1. Ba<sub>2</sub>BiFeS<sub>5</sub> [Pnma]: DFT (LDA) formation enthalpy -1.22 eV/atom
2. RbY(TeO<sub>3</sub>)<sub>2</sub> [Pnma]: vdW-DF-cx formation enthalpy -1.96 eV/atom
3. rutile CrO2 [P42/mnm]: vdW-DF3-opt2 formation enthalpy -2.11 eV/atom; vs experimental value: formation enthalpy = -599 kJ/mol, or -2.07 eV/atom (298 K, thermochemical tables)
4. CoS<sub>2</sub> [Pa-3]: r2SCAN-L formation enthalpy -0.46 eV/atom; vs experimental value: formation enthalpy = -152.1 kJ/mol (cubic, 298 K)